Simulation summary

According to PET-OMat-S (machine-learned potential), LaCoAs2 in P4/nmm has a volume of 20 Å³ per atom. At the DFT (r2SCAN) level, K₂SrPbGe₂O₇ in P3 shows a volume of 18 Å³ per atom. At the DFT (r2SCAN) level, Au₅Cu₄ in I4/mmm shows a volume of 15 Å³ per atom. According to DFT (PBEsol), Cu₂CrSnS₄ in P4̄2m has a volume of 20 Å³ per atom. According to HISS, Zn₄Hg₄TeSSe₆ in Pm has a volume of 26 Å³ per atom. According to hybrid DFT (HSE06), NaCaP in F-43m has a volume of 26 Å³ per atom. As measured, CoPt (P4/mmm) has a volume of 13.34 Å³/atom (diffraction). According to DFT (r2SCAN), CoPt in P-1 has a volume of 13 Å³ per atom. According to DFT (PBEsol), MoWFe4Pt6 in I4/mmm has a volume of 14 Å³ per atom. At the r2SCAN+D3(BJ) level, Zr4O4TeS3 in Cm shows a volume of 17 Å³ per atom. According to r2SCAN+rVV10, MgHfNi in P6̄2m has a volume of 17 Å³ per atom. At the DFT (PBEsol) level, Ag₄SiGeTe₆ in Cm shows a volume of 30 Å³ per atom. At the PET-OMat-S (machine-learned potential) level, Fe₅Pt₂PdNi₂ in P4/mmm shows a volume of 13 Å³ per atom. According to DFT (r2SCAN), Ba₂PI in R3̄m has a volume of 41 Å³ per atom. According to PET-MAD-S 1.6+D3(BJ) (machine-learned potential), Rb₆TeSF₂ in Fm3̄m has a volume of 31 Å³ per atom. According to DFT (r2SCAN), Zn6TeS5 in P31m has a volume of 21 Å³ per atom. According to MACE-MPA-0 (machine-learned potential), FeMn₂CoNi₈ in P3̄1m has a volume of 11 Å³ per atom.